Calculations on ordered In0.5Al0.5P0.5As0.5 (P3m1, No. 156) (+1% (0001) biaxial strain, out-of-plane dimension fixed) with DFT (PBEsol) (remark: without LO-TO splitting) yield a highest phonon wavenumber at q = 0 (without LO–TO splitting) of 399 1/cm.
Calculations on ordered Si0.5Ge0.5 (Ama2, No. 40) (-1.6% [100] uniaxial strain) with r2SCAN meta-GGA (remark: without LO-TO splitting) yield a highest phonon wavenumber at q = 0 (without LO–TO splitting) of 487 1/cm. As measured, Si0.5Ge0.5 (diamond-type random alloy, Fd-3m) has a highest zone-centre phonon of 490 cm⁻¹ (film, 300 K, Raman scattering).
With SevenNet-0 (machine-learned potential), we obtain for TaTi3O8 (C222, No. 21) (remark: without LO-TO splitting) a highest phonon wavenumber at q = 0 (without LO–TO splitting) of 730 1/cm.
With DFT-LDA, we obtain for tetradymite-type Sb2SeTe2 (R-3m, No. 166) (-0.75% isotropic strain within the (0001) plane) (remark: without LO-TO splitting) a highest phonon wavenumber at q = 0 (without LO–TO splitting) of 187 1/cm. Experiment gives unstrained Sb2SeTe2 (rhombohedral tetradymite-type, R-3m) a highest zone-centre phonon of 168 cm⁻¹ (300 K, polarised micro-Raman).
Calculations on ordered Sc0.25Ga0.25Al0.5N (Pm, No. 6) with PET-MAD-S 1.6 (machine-learned potential) (remark: without LO-TO splitting) yield a highest phonon wavenumber at q = 0 (without LO–TO splitting) of 774 1/cm.
With Stillinger-Weber (force field), we obtain for ordered Cd0.5Hg0.5Te (P3m1, No. 156) (-1% isotropic strain within the (0001) plane) (remark: without LO-TO splitting) a highest phonon wavenumber at q = 0 (without LO–TO splitting) of 200 1/cm.
Calculations on delta-Ni2Al3 with PET-OMat-S (machine-learned potential) (remark: without LO-TO splitting) yield a highest phonon wavenumber at q = 0 (without LO–TO splitting) of 376 1/cm.
With SevenNet-0 (machine-learned potential), we obtain for RuTa3O8 (R-3, No. 148) (remark: without LO-TO splitting) a highest phonon wavenumber at q = 0 (without LO–TO splitting) of 612 1/cm.
Calculations on layered hexagonal AlN (+0.75% isotropic strain within the (10-10) plane) with r2SCAN meta-GGA (remark: without LO-TO splitting) yield a highest phonon wavenumber at q = 0 (without LO–TO splitting) of 705 1/cm. In the lab, AlN (F-43m) shows a highest zone-centre phonon of 646 cm⁻¹ (film, infrared spectroscopic ellipsometry).
With DFT (PBEsol), we obtain for 4H-SiC (+1% [0001] uniaxial strain) (remark: without LO-TO splitting) a highest phonon wavenumber at q = 0 (without LO–TO splitting) of 895 1/cm. Experimentally, unstrained SiC (3-layer polytype, F-43m) has a highest zone-centre phonon of 795 cm⁻¹ (Raman).
Calculations on tetragonal rutile SnO2 with AM05 (remark: without LO-TO splitting) yield a highest phonon wavenumber at q = 0 (without LO–TO splitting) of 717 1/cm. When it is measured, the highest zone-centre phonon is 776 cm⁻¹ (rutile, single crystal, B2g, Raman).
With DFT (PBEsol), we obtain for GeSiN2O (Cc, No. 9) (remark: without LO-TO splitting) a highest phonon wavenumber at q = 0 (without LO–TO splitting) of 982 1/cm.
Calculations on MgCd2Te3 (P3m1, No. 156) (+2% isotropic strain within the (0001) plane) with DFT (PBEsol) (remark: without LO-TO splitting) yield a highest phonon wavenumber at q = 0 (without LO–TO splitting) of 250 1/cm.
Calculations on Al2NP (P3m1) with DFT (PBEsol) (remark: without LO-TO splitting) yield a highest phonon wavenumber at q = 0 (without LO–TO splitting) of 642 1/cm.
With SevenNet-0 (machine-learned potential), we obtain for RuAg (P4/mmm, No. 123) (remark: without LO-TO splitting) a highest phonon wavenumber at q = 0 (without LO–TO splitting) of 217 1/cm.
Calculations on wurtzite AlSb (-0.75% [0001] uniaxial strain) with r2SCAN meta-GGA (remark: without LO-TO splitting) yield a highest phonon wavenumber at q = 0 (without LO–TO splitting) of 327 1/cm. When unstrained AlSb (F-43m) is measured, the highest zone-centre phonon is 319 cm⁻¹ (infrared reststrahlen reflectivity).
With rigid-ion Morse (force field), we obtain for cubic perovskite SrTiO3 (uniaxial strain ∥ [001]: -1.5%, transverse dimensions constant) (remark: without LO-TO splitting) a highest phonon wavenumber at q = 0 (without LO–TO splitting) of 718 1/cm. Measurements on unstrained SrTiO3 (cubic perovskite, Pm-3m) find a highest zone-centre phonon of 546.1 cm⁻¹ (single crystal, 300 K, FTIR reflectivity).
Calculations on zinc-blende AlP (+1.6% isotropic strain within the (001) plane) with PET-OMat-S (machine-learned potential) (remark: without LO-TO splitting) yield a highest phonon wavenumber at q = 0 (without LO–TO splitting) of 420 1/cm. As measured, unstrained AlP (F-43m) has a zone-centre TO phonon of 13.2 THz, or 440.3 cm⁻¹.
Calculations on Pt3PdGe4 (Pm, No. 6) with PET-OMAD-S (machine-learned potential) (remark: without LO-TO splitting) yield a highest phonon wavenumber at q = 0 (without LO–TO splitting) of 245 1/cm.
Calculations on NbWCo4 (F-43m) with PET-OMat-S (machine-learned potential) (remark: without LO-TO splitting) yield a highest phonon wavenumber at q = 0 (without LO–TO splitting) of 374 1/cm.
Calculations on Ga2AlP3 (I-4m2, No. 119) (at a pressure of 4 GPa) with DFT (PBE) (remark: without LO-TO splitting) yield a highest phonon wavenumber at q = 0 (without LO–TO splitting) of 457 1/cm.
Calculations on Ru3Ni (P-6m2, No. 187) (+3% (0001) biaxial strain, out-of-plane dimension fixed) with PET-OMat-S (machine-learned potential) (remark: without LO-TO splitting) yield a highest phonon wavenumber at q = 0 (without LO–TO splitting) of 250 1/cm.
With DFT (PBEsol), we obtain for ZrMoN2 (P-6m2, No. 187) (remark: without LO-TO splitting) a highest phonon wavenumber at q = 0 (without LO–TO splitting) of 577 1/cm.
With PET-OMat-S (machine-learned potential), we obtain for MgAu2C2 (P-3m1, No. 164) (remark: without LO-TO splitting) a highest phonon wavenumber at q = 0 (without LO–TO splitting) of 307 1/cm.
Calculations on InAs (-3% (001) biaxial strain, out-of-plane dimension fixed) with SevenNet-l3i5+D3(BJ) (machine-learned potential) (remark: without LO-TO splitting) yield a highest phonon wavenumber at q = 0 (without LO–TO splitting) of 215 1/cm. Experiment gives unstrained InAs (zinc blende, F-43m) a highest zone-centre phonon of 217.3 cm⁻¹ (300 K, Raman).
Calculations on SnGeO4 (Cmmm) (+2.25% shear strain between [100] and [001]) with DFT (PBEsol) (remark: without LO-TO splitting) yield a highest phonon wavenumber at q = 0 (without LO–TO splitting) of 776 1/cm.
Calculations on ordered Hf0.25Zr0.75O2 (P-4m2, No. 115) with vdW-DF (remark: without LO-TO splitting) yield a highest phonon wavenumber at q = 0 (without LO–TO splitting) of 631 1/cm.
Calculations on CoAlNi2 (R3m, No. 160) with EAM (force field) (remark: doubtful: it relaxed to a cell whose proportions differ from the given one's by over 8%; without LO-TO splitting) yield a highest phonon wavenumber at q = 0 (without LO–TO splitting) of 314 1/cm.
With PET-OMat-S (machine-learned potential), we obtain for Cu3In4 (I4/mmm) (remark: without LO-TO splitting) a highest phonon wavenumber at q = 0 (without LO–TO splitting) of 190 1/cm.
Calculations on ordered Na0.75Li0.25I (P-43m, No. 215) with PET-OMAD-S (machine-learned potential) (remark: without LO-TO splitting) yield a highest phonon wavenumber at q = 0 (without LO–TO splitting) of 261 1/cm.
With DFT (PBEsol), we obtain for beta-Si3N4 (P63/m) (at 10 GPa) (remark: without LO-TO splitting) a highest phonon wavenumber at q = 0 (without LO–TO splitting) of 1087 1/cm. When Si3N4 (P63/m) at ambient pressure is measured, the highest zone-centre phonon is 1047 cm⁻¹ (Raman).
Calculations on NbMo (Cmmm) (-1.5% biaxial strain in the (100) plane) with DFT (PBEsol) (remark: without LO-TO splitting) yield a highest phonon wavenumber at q = 0 (without LO–TO splitting) of 267 1/cm.